DFT results

At the vdW-DF2 level, palladium diantimonide in Pnnm, #58 shows a near-Fermi-level density of states (DOS, window half-width ≈ 0.2 eV) of 0.478 states/eV per atom.
According to DFT (PBEsol), tetragonal scheelite lutetium niobate (biaxial ε<sub>∥</sub> = -0.5%, (001) plane) has an E<sub>strained</sub> − E<sub>unstrained</sub> of 0.678 meV per atom and an average of the two in-plane principal stresses (tension taken as positive) of -1.857 GPa.
At the optB86b-vdW level, NiCaSi<sub>3</sub> in I4mm, #107 shows a near-Fermi-level density of states (DOS, window half-width ≈ 0.2 eV) of 0.297 states/eV per atom.
At the DFT (PBEsol) level, Cs2PbBrI3 in Immm (+0.8% biaxial strain in the (001) plane) shows a mean atomic volume of 49.9 Å^3/atom.
At the LAK level, PdBi<sub>2</sub> in I4/mmm, #139 shows a mean atomic volume of 28.0 Å^3/atom. Measurements on it find a volume of 24.46 Å³/atom (diffraction).
At the DFT (PBEsol) level, Pb<sub>3</sub>SnGe<sub>8</sub> in Cm, #8 shows a polycrystalline shear wave velocity of 1.690 km/s and a Debye temperature Θ<sub>D</sub> from the average sound velocity of 186.3 K.
According to hybrid DFT (HSE06), Hf2Mo in C2/m has a computed band gap E<sub>g</sub> of 0.00 eV.
According to optPBE-vdW, LuScCu2O2Te2 in P4mm has a mean atomic volume of 18.0 Å^3/atom.
According to MACE-MPA-0+D3(BJ) (machine-learned potential), Sc<sub>3</sub>NaK<sub>2</sub>Se<sub>6</sub> in Cm, #8 has a mean atomic volume of 24.8 Å^3/atom.
According to TPSS, Sc2GeS in R-3m has a computed band gap E<sub>g</sub> of 0.00 eV.
At the r2SCAN+SOC level, InHf<sub>2</sub>B<sub>2</sub> in Cmmm, #65 shows a near-Fermi-level density of states (DOS, window half-width ≈ 0.2 eV) of 0.302 states/eV per atom.
At the GFN1-xTB (tight binding) level, 1T-platinum disulfide (biaxial ε<sub>∥</sub> = -3%, (10-10) plane) shows a mean atomic volume of 16.5 Å^3/atom. In the lab, unstrained PtS2 (P-3m1) shows a volume of 18.26 Å³/atom (diffraction).
At the mBEEF level, Pb<sub>2</sub>GeSn in Pmm2, #25 (under 1.5 GPa pressure) shows a near-Fermi-level density of states (DOS, window half-width ≈ 0.2 eV) of 0.221 states/eV per atom.
At the SCAN level, B1 indium phosphide shows a near-Fermi-level density of states (DOS, window half-width ≈ 0.2 eV) of 0.507 states/eV per atom and an average Fermi velocity of 7.272 10⁵ m/s.
According to MACE-MPA-0 (machine-learned potential), MoNi2 in P6/mmm has a lowest q = 0 optical phonon frequency ν<sub>opt</sub> (minus sign if imaginary) of 109.9 cm^-1.
At the hybrid DFT (HSE06) level, ZnCd<sub>3</sub>Se<sub>3</sub>Te in Cm, #8 (uniaxially strained by +1.5% along [100]) shows a maximum first-shell Te–neighbour separation r<sub>max</sub> of 2.815 Å and an average lateral strain of -0.499 %.
At the AM05 level, SrRuSi3 in I4mm shows a near-Fermi-level density of states (DOS, window half-width ≈ 0.2 eV) of 0.445 states/eV per atom.
According to HISS+SOC, MgAs2O6 in C2/m has a mean atomic volume of 12.3 Å^3/atom.
At the DFT (PBEsol) level, RuLaSrBaO<sub>6</sub> in R3, #146 (ε = +3% along [11-20], all other strain components zero) (remark: not the ground state; without LO-TO splitting) shows a highest-frequency Γ mode without LO–TO splitting of 692 cm^-1.
According to SevenNet-0 (machine-learned potential), NbPb<sub>2</sub>YO<sub>6</sub> in C2/m, #12 (remark: without LO-TO splitting) has a highest-frequency Γ mode without LO–TO splitting of 709 cm^-1.
According to rMS-RPBEl, IST in P-3m1, #164 has a formation energy per atom of -0.20 eV per atom.
According to MS-PBEl, Ba2V3O9 in P21 (+2.25% uniaxial strain along [001]) has a maximum site-projected spin moment of 0.988 μB.
According to DFT (PBEsol), SnPb<sub>4</sub>S<sub>4</sub>Se in R-3m, #166 (biaxial ε<sub>∥</sub> = +2%, (0001) plane) has an E<sub>strained</sub> − E<sub>unstrained</sub> of 5.030 meV per atom and an average of the two in-plane principal stresses (tension taken as positive) of 1.541 GPa.
According to DFT (PBEsol), YAu5 in F-43m has a Hill-averaged Poisson ratio of 0.382, a longitudinal sound speed in the polycrystalline material of 3.519 km/s, a polycrystalline shear wave velocity of 1.540 km/s and a Debye temperature Θ<sub>D</sub> from the average sound velocity of 194.3 K.
At the rVV10 level, ThCu<sub>2</sub>Br<sub>6</sub> in P-31m, #162 (remark: without LO-TO splitting) shows a highest-frequency Γ mode without LO–TO splitting of 179 cm^-1.
According to DFT (PBEsol), WScAcO<sub>6</sub> in P312, #149 has a formation energy per atom of -3.06 eV per atom.
At the optB86b-vdW level, Cu<sub>2</sub>LiSbS<sub>4</sub> in I-4, #82 shows a formation energy per atom of -0.53 eV per atom.
According to DFT (PBEsol), vacancy-ordered double perovskite rubidium hexachlorostannate has a computed band gap E<sub>g</sub> of 2.44 eV. Experimentally, Rb2SnCl6 (Fm-3m) has an optical gap of 4.42 eV (powder, diffuse reflectance).
At the r2SCAN+rVV10 level, TiCu<sub>2</sub>Br<sub>6</sub> in R-3, #148 shows a computed E<sub>g</sub>^dir of 0.799 eV.
According to DFT (r2SCAN), SrBa<sub>2</sub>O<sub>3</sub> in Immm, #71 has a formation energy per atom of -2.86 eV per atom.
At the DFT (LDA) level, Rh<sub>2</sub>MoW in Cmmm, #65 (remark: doubtful) shows an average Fermi velocity of 6.347 10⁵ m/s.
At the MACE-MPA-0 (machine-learned potential) level, BaSrIn4O8 in Pm shows a polycrystalline shear wave velocity of 2.529 km/s and a Debye temperature Θ<sub>D</sub> from the average sound velocity of 335.9 K.